Calculated properties

According to WC, a neutral Sb vacancy in Ba2Mg2Sb2O [P63/mmc] (42-atom cell) (remark: doubtful) has a total magnetization of the cell of 0.000 Bohr magnetons and a maximum spin magnetic moment on a single atom of 0.000 Bohr magnetons.
At the DFT (PBEsol) level, the (100) surface plane of monoclinic ordered InP0.4As0.6 [C2] (9.5 Å thin film) shows a calculated direct band gap of 0.816 eV. Measurements on InP0.4As0.6 (alloy, F-43m) find a band gap of 0.79 eV (film, 77 K, photoluminescence).